tetragonal Fe7Al [No. 139] was studied in r²SCAN (remark: doubtful), where its bulk modulus equals 168 GPa.
Within PBEsol, tetragonal DyCuPb [No. 131] is found to have a net moment of 1.60 μB/atom.
Within r2SCAN+D3(BJ), monoclinic MoPtSe3Te [No. 8] is found to have a density of 8.119 g/cm³, a mean distance to the nearest neighbour of 2.516 Å, a lattice constant a of 13.65 Å, a lattice constant b of 3.579 Å, a lattice constant c of 6.140 Å and a β of the conventional cell of 116.7 °.
monoclinic Sr2TiNbO6 [No. 12] was studied in PBEsol, where its lattice constant a equals 9.670 Å, its lattice constant b equals 5.583 Å, its lattice constant c equals 5.603 Å, its density equals 5.548 g/cm³, its mean distance to the nearest neighbour equals 2.097 Å and its β of the conventional cell equals 125.4 °.
Within GFN1-xTB (tight binding), A15 wolfram (uniaxially strained by +1% along [111]) is found to have a volume of 17.7 Å³/atom. Experiment gives unstrained W (Pm-3n) a volume of 16.42 Å³/atom (diffraction).
tetragonal CuHfN2 [No. 141] was studied in r²SCAN, where its density equals 9.893 g/cm³, its mean distance to the nearest neighbour equals 2.125 Å, its lattice constant a equals 4.207 Å, its lattice constant c equals 10.24 Å and its mean distance from the Cu site to its 6 nearest neighbours equals 2.371 Å.
monoclinic ZrPt3Ge2Si2 [No. 6] (in the ZrNi3Ge2Si2 lattice) was studied in AM05, where its density of states within about 0.2 eV of the Fermi level equals 0.413 states/eV per atom.
tetragonal PtAlO4 [No. 109] was studied in OFR2, where its calculated band gap equals 0.00 eV.
cubic CoCu4In [No. 216] was studied in PBEsol+DMFT, where its largest lasting moment of a d shell in the paramagnet equals 1.300 μB, its largest instantaneous moment of a d shell equals 1.733 μB and its mass enhancement of the quasiparticles equals 3.744.
Within rev-vdW-DF2, NbPt2Se6 [C2/m] is found to have a density of states within about 0.2 eV of the Fermi level of 0.574 states/eV per atom.
Within PBEsol, Ga3Al3N4P2 [P3m1] is found to have an energy of formation of -0.66 eV/atom.
Within r²SCAN, orthorhombic WMoC [No. 29] is found to have a longest distance from C to its first shell of neighbours of 2.132 Å.
orthorhombic Ag7Ga [No. 69] was studied in MACE-MPA-0 (machine-learned potential), where its bulk modulus equals 76 GPa.
Within rVV10, tetragonal Ru2CoPt4Cu [No. 123] (-1.5% (001) biaxial strain) is found to have a volume of 14.5 Å³/atom.
Within PET-OMat-S (machine-learned potential), monoclinic CdBr3 [No. 5] (remark: doubtful: it relaxed to a cell whose proportions differ from the given one's by over 8%) is found to have a bulk modulus of 2 GPa.
C6Cl2N4S2 [P21/c] (at 4 GPa) was studied in rVV10, where its calculated smallest direct gap equals 0.951 eV.
Cr2MoNb2N5 [P1] was studied in PBEsol, where its density of states within about 0.4 eV of the Fermi level equals 0.463 states/eV per atom, its spin polarisation near the Fermi level equals 15.46 % and its largest spin moment on one atom equals 2.058 μB.
Within HISS, monoclinic Ca4Ni4Al [No. 12] is found to have a calculated band gap of 0.00 eV.
orthorhombic Ta6NbMo5 [No. 71] was studied in r²SCAN, where its density equals 13.62 g/cm³, its mean distance to the nearest neighbour equals 2.782 Å, its lattice constant a equals 4.565 Å, its lattice constant b equals 6.462 Å, its lattice constant c equals 13.71 Å and its mean distance from the Nb site to its 8 nearest neighbours equals 2.822 Å.
Within HSE03, rhombohedral Nb2Mo3 [No. 166] is found to have a density of states within about 0.2 eV of the Fermi level of 0.459 states/eV per atom.
Within r²SCAN, orthorhombic HfTiW2Si4 [No. 47] is found to have a lattice constant a of 3.377 Å, a lattice constant b of 4.518 Å, a lattice constant c of 7.847 Å, a density of 9.799 g/cm³ and a mean distance to the nearest neighbour of 2.567 Å.
Fe14AlSi [Cmmm] was studied in WC, where its density of states within about 0.4 eV of the Fermi level equals 1.003 states/eV per atom, its spin polarisation near the Fermi level equals 14.16 % and its largest spin moment on one atom equals 2.196 μB.
orthorhombic VSe (vanadium(II) selenide) [No. 63] was studied in PBEsol, where its elastic Debye temperature equals 366.8 K.
Within HSE06+D3, C6H4N2O [P21/c] is found to have a volume of 10.4 Å³/atom. As measured, it has a volume of 10.66 Å³/atom (295 K, diffraction).